Calculated properties

FePt6Cu (space group P4/mmm)
functional: PET-OMat-S (machine-learned potential)
volume per atom: 15 Å³/atom

cobalt (space group Fm-3m, #225)
functional: DFT-PBEsol
volume per atom: 10 Å³/atom
measured: volume = 11.13 Å³/atom (291 K, diffraction)

Ta4Ru (space group I4/m, #87)
functional: r²SCAN+rVV10
volume per atom: 17 Å³/atom

CdHg5S5Se (space group P3m1, #156)
functional: DFT-PBEsol
volume per atom: 26 Å³/atom

BaPdBiO6 (space group P312)
functional: DFT-r2SCAN
volume per atom: 16 Å³/atom

WCu8 (space group I4/mmm, #139)
functional: DFT-r2SCAN
volume per atom: 12 Å³/atom

VNi7 (space group Fm-3m, #225), +2% biaxial strain in the (001) plane
functional: DFT-PBEsol
volume per atom: 11 Å³/atom

Cu5Zn4Ga (space group P4/mmm, #123)
functional: DFT-PBEsol
volume per atom: 12 Å³/atom

VCr5RhNi (space group Pmm2)
functional: DFT-r2SCAN
remark: doubtful
volume per atom: 12 Å³/atom

Pd4CuIn5 (space group P3m1, #156), +2% biaxial strain in the (0001) plane
functional: DFT-r2SCAN
volume per atom: 19 Å³/atom

ScZr2NbC4 (space group P-1, #2)
functional: DFT-PBEsol
volume per atom: 12 Å³/atom

Pb4Sn2Se5Te (space group P3m1, #156)
functional: CAM-B3LYP+SOC
remark: doubtful: it relaxed to a cell whose proportions differ from the given one's by over 8%
volume per atom: 33 Å³/atom

TiMnO3 (space group R3c, #161)
functional: DFT-r2SCAN
remark: not the ground state
volume per atom: 11 Å³/atom
measured: TiMnO3 (R-3): volume = 10.89 Å³/atom (diffraction)

C5H5BrClN (space group Pca2_1, #29)
functional: PET-OMat-S+D3(BJ) (machine-learned potential)
volume per atom: 13 Å³/atom
measured: volume = 12.89 Å³/atom (297 K, diffraction)

Sr2CuH6 (space group P-3m1)
functional: mBEEF
volume per atom: 12 Å³/atom

Mg2Pt9Ir (space group P4/mmm, #123)
functional: TM
remark: doubtful
volume per atom: 15 Å³/atom

ZrIr (space group P4/mmm, #123)
functional: mBEEF
volume per atom: 17 Å³/atom
measured: ZrIr (Pm-3m): volume = 18.26 Å³/atom (diffraction)

Hf7W6O30 (space group P3, #143)
functional: MACE-MPA-0 (machine-learned potential)
volume per atom: 14 Å³/atom

MgZrNi4 (space group F-43m, #216)
functional: DFT-r2SCAN
volume per atom: 13 Å³/atom

fergusonite LuNbO4 (space group C2/c), -1% uniaxial strain along [010]
functional: DFT-PBEsol
volume per atom: 12 Å³/atom

Pt6Se (space group R-3m)
functional: SevenNet-0 (machine-learned potential)
volume per atom: 17 Å³/atom

RuCo2AgCu4 (space group R-3m)
functional: DFT-PBEsol
volume per atom: 12 Å³/atom

AuPdCo6In4 (space group P3m1, #156)
functional: MACE-MPA-0 (machine-learned potential)
volume per atom: 15 Å³/atom

NaRuFeP2 (space group F222, #22), F222 order
functional: PET-OMat-S (machine-learned potential)
volume per atom: 15 Å³/atom

Lu2ScO2 (space group I4/mmm, #139)
functional: HSEsol
volume per atom: 21 Å³/atom

Pt3HgIn2 (space group P4/mmm, #123), +4.5% biaxial strain in the (001) plane
functional: DFT-r2SCAN
volume per atom: 18 Å³/atom

zinc cyanamide (space group R-3m, #166), +2% uniaxial strain along [1-100]
functional: rev-vdW-DF2
volume per atom: 11 Å³/atom
measured: unstrained ZnCN2 (I-42d): volume = 13.16 Å³/atom (293 K, diffraction)

Nb4GeC3 (space group P6_3/mmc, #194)
functional: DFT-r2SCAN
volume per atom: 13 Å³/atom

CdZn2STe2 (space group C222, #21), +1% biaxial strain in the (001) plane
functional: DFT-r2SCAN
volume per atom: 25 Å³/atom

AgZnIn2 (space group R-3m, #166), +1.2% biaxial strain in the (0001) plane
functional: DFT-HSE06
volume per atom: 21 Å³/atom

C4H12Br4FeAs (space group F-43m), at 3 GPa
functional: r²SCAN+rVV10
volume per atom: 13 Å³/atom

MgHg4Zn2Te7 (space group Imm2)
functional: DFT-PBEsol
volume per atom: 32 Å³/atom